When CuIr$_{3}$La$_{2}$P$_{4}$ [P$\bar{4}$m2] is calculated with r2SCAN (remark: metallic, and in good metals electrons carry most of the heat), the bulk over shear modulus is 2.37, the longitudinal sound speed is 5.01 km/s, the transverse sound speed is 2.60 km/s, the mean sound speed is 2.91 km/s, the Debye temperature is 336 K and the minimum lattice thermal conductivity is 0.86 W/(m K).
When V6WRu5 [Cmmm] is calculated with r2SCAN, the log moment slope with log volume is 4.11 and the hydrostatic bulk modulus is 257 GPa.
We ran r²SCAN+rVV10 shifted to the HSE06 gap on K3Dy2BiTe6 [C2/m] (remark: 4f levels left out) and found that its onset of direct absorption at 1 per μm is 2.95 eV, its calculated onset above band gap is 0.27 eV, its onset of direct absorption at 10 per μm is 2.97 eV, its direct absorption at 589 nm is 0.00 per μm and its efficiency of an ideal solar cell 0.5 μm thick by direct absorption is 4.7 %.
We ran r²SCAN with spin–orbit coupling on Mo$_{2}$LaSbO$_{9}$ [C2/c] and found that its valence spin splitting is 0.00 meV, its valence spin splitting coefficient α is 0.00 eV Å, its conduction spin splitting is 0.00 meV and its conduction spin splitting coefficient α is 0.00 eV Å.
When UY$_{2}$Tl$_{3}$Se$_{6}$ [C2/m] is calculated with HSE06, the calculated band gap is 1.6 eV.
We ran r²SCAN+rVV10 on FeCsP$_{2}$S$_{7}$ [C2] and found that its energy above hull is 6 meV/atom, its cohesive energy is 3.72 eV/atom and its density is 2.88 g/cm³.
When CuFeCaC [P4/nmm] is calculated with r2SCAN (remark: With all its spins parallel, the crystal lies 0.96 meV per spin above this order in r2SCAN, which is far less than in the model. So its spins don't follow the model, and none of these values can be relied on), the Curie Weiss temperature is -135 K.
We ran r2SCAN on Pt$_{2}$Rh$_{3}$Ru$_{2}$ [C2/m] and found that its formation energy is 0.0 eV per atom.
In experiments on TaSe2 (phase not stated), the band gap is 0 eV (a metal, no gap). When tantalum diselenide (TaSe$_{2}$) [P$\bar{1}$] is calculated with HSE06, the calculated band gap is 0.0 eV.
When Rb3AuSn4 [Pmmn] is calculated with r2SCAN, the shear modulus is 8.2 GPa, the Young's modulus is 20.9 GPa, the Poisson ratio is 0.28, the density is 4.85 g/cm³, the hydrostatic bulk modulus is 14.6 GPa and the universal anisotropy index is 1.6.
As measured, C6H5IN2O2 (P-1) has a volume of 12.03 Å³/atom (150 K, diffraction). We ran r²SCAN+rVV10 on C$_{6}$H$_{5}$IN$_{2}$O$_{2}$ [P$\bar{1}$] and found that its volume is 11 Å³ per atom.
When RhEuGe$_{3}$ [I4mm] is calculated with r2SCAN, the electrons per atom (filled shells, Eu 5d) is 1.8, the band centre from the Fermi level (filled shells, Eu 5d) is -3.55 eV, the electrons per atom (filled shells, Eu 4f) is 6.8, the band centre from the Fermi level (filled shells, Eu 4f) is -0.40 eV, the electrons per atom (filled shells, Rh 4d) is 8.4 and the band centre from the Fermi level (filled shells, Rh 4d) is -3.00 eV.
When UPb$_{2}$SrO$_{8}$ [Cmmm] is calculated with r²SCAN shifted to the HSE06 gap, the calculated onset above band gap is 0.06 eV, the onset of direct absorption at 10 per μm is 3.31 eV, the direct absorption at 589 nm is 0.00 per μm and the efficiency of an ideal solar cell 0.5 μm thick by direct absorption is 15.5 %.
When CaNaK$_{2}$Cl$_{5}$ [Cmc2$_{1}$] is calculated with r²SCAN+rVV10, the energy above hull is 36 meV/atom, the cohesive energy is 3.72 eV/atom and the density is 2.15 g/cm³.
When K3NaZn2Sn2 [Pm] is calculated with r2SCAN, the formation energy is -0.2 eV per atom.
When PuULi$_{2}$Br$_{8}$ [P2/m] is calculated with r²SCAN+U, the magnetisation is 0.24 T.